[SCAN+rVV10] CoAuNi (I4mm): net spin moment = 0.88 μ_B/atom
[PBEsol+DMFT] Ni4Se3O (I-42m): largest paramagnetic-state d-shell local moment at long times = 0.236 μB, instantaneous d-shell moment (maximum over sites) = 1.018 μB, quasiparticle mass enhancement factor m*/m_b = 1.830
[rVV10] TiF (R-3m): lowest q = 0 optical phonon frequency ν_opt (minus sign if imaginary) = 135.6 cm^-1
[DD-RSH-CAM+SOC] Rb2Na2TiSe4 (C222): calculated VBM–CBM gap = 4.26 eV
[mTASK] Li2CdI4 (P-42m): calculated min. direct gap = 4.364 eV
[rMS-RPBEl] Ba2HfTaO6 (Fm-3m): DOS within ~0.2 eV of E_F = 0.204 states/eV per atom
[HSE06 hybrid DFT] TiPdAl (P63/mmc): DOS within ~0.2 eV of E_F = 0.487 states/eV per atom
[PBEsol+D3(BJ)] chalcostibite-type CuSbSe2 (remark: doubtful: it includes the strain energy of another functional's geometry): ΔH_f = -0.06 eV per atom; vs lab value: formation enthalpy -98.4 kJ/mol (at 298 K, by electromotive force measurements)
[DFT (PBEsol)] LuInSb2O8 (Cm) (remark: doubtful): hole effective mass (harmonic mean over directions) = 7.105 m₀
[MACE-MPA-0 (machine-learned potential)] B2 CoAl, biaxially strained by +2% in the (111) plane (remark: without LO-TO splitting): ω_max(Γ) = 293 cm^-1
[DFT (PBEsol)] SrTaNO2 (I4cm): B_0 = 154 GPa
[r2SCAN+D3(BJ)] rocksaline MgMoN2, biaxially strained by +3% in the (10-10) plane: strain-induced change in total energy = 30.39 meV/atom, avg. in-plane stress (+ = tension) = 16.12 GPa
[DFT (PBEsol)] Rb6Cl2IBr3 (C2): hole effective mass (harmonic mean over directions) = 1.891 m₀, G_VRH = 6.96 GPa, Young's modulus E in the Hill approximation = 17.89 GPa, frequency of the highest optical mode at Γ in the computed cell = 120.5 cm^-1, mixing enthalpy with respect to Immm Rb3ClBr2 and Immm Rb3ClI2 = 3.287 meV/atom, ν_H = 0.284
[HSE06 hybrid DFT] ZnSb2 (Pna21): ΔH_f = -0.11 eV per atom
[PBEsol+SOC] NaFeO6Cl (P312) (remark: doubtful: the gap is so narrow that the bands may be crossed or inverted): calculated VBM–CBM gap = 0.02 eV
[OFR2] Ti4BN3 (Pm-3m): DOS within ~0.2 eV of E_F = 0.357 states/eV per atom
[DFT-LDA] Nb2WTiC4 (P3m1): ΔH_f = -0.21 eV per atom
[EAM (force field)] AgCu8 (I4/mmm), +2.4% biaxial strain in the (001) plane: lowest q = 0 optical phonon frequency ν_opt (minus sign if imaginary) = 60.64 cm^-1
[r2SCAN meta-GGA] Hf2TiN (P63/mmc): average volume per atom = 16.2 A^3/atom
[DFT (PBEsol)] BaZnO2 (Cmcm), under 10 GPa pressure: average volume per atom = 14.0 A^3/atom; vs lab value: BaZnO2 (P3121) at ambient pressure: volume 16.84 Å³/atom (diffraction)
[r2SCAN meta-GGA] WMoIrCo (Pmmm) (remark: without LO-TO splitting): ω_max(Γ) = 227 cm^-1
[PET-OMat-S (machine-learned potential)] ordered Sc0.5In0.5N (C2/m), uniaxial strain ∥ [001]: +1.2%: average volume per atom = 12.4 A^3/atom
[DFT (PBEsol)] In2Al2AsSb3 (R3m): lowest q = 0 optical phonon frequency ν_opt (minus sign if imaginary) = 28.35 cm^-1
[SOGGA] BaSi2 (P4332), +2.4% biaxial strain in the (001) plane (remark: without LO-TO splitting): ω_max(Γ) = 373 cm^-1; vs lab value: BaSi2 (orthorhombic, Pnma): highest zone-centre phonon 486 cm⁻¹ (film, Raman microscopy)
[r2SCAN+D3(BJ)] Y2Ge2O7 (C2/m): average volume per atom = 14.0 A^3/atom; vs lab value: Y2Ge2O7 (P41212): volume 13.02 Å³/atom (diffraction)
[DFT-LDA] RbLiZnF6 (P312), +0.75% uniaxial strain along [0001]: calculated VBM–CBM gap = 0.00 eV
[rMS-RPBEl] Ga4AsSb3 (Pmm2): average volume per atom = 27.9 A^3/atom
[DFT (PBEsol)] Al5Sb3O3 (Pmm2): θ_D^el = 283.3 K
[DFT (PBEsol)] K2Na2SnO4 (C2/m): B_0 = 50 GPa
[MACE-MPA-0 (machine-learned potential)] Na2PbHgCl6 (R3), -1.5% uniaxial strain along [1-100]: strain-induced change in total energy = 0.375 meV/atom, uniaxial tensile stress (negative in compression) = -0.291 GPa
[PET-MAD-S 1.6 (machine-learned potential)] HfPb (Cmcm) (remark: without LO-TO splitting): ω_max(Γ) = 152 cm^-1
[DFT (PBEsol)] LiRhSe2 (P-3m1): hole effective mass (harmonic mean over directions) = 0.583 m₀, G_VRH = 35.45 GPa, Young's modulus E in the Hill approximation = 89.15 GPa, C11 = 149.2 GPa, C12 = 53.61 GPa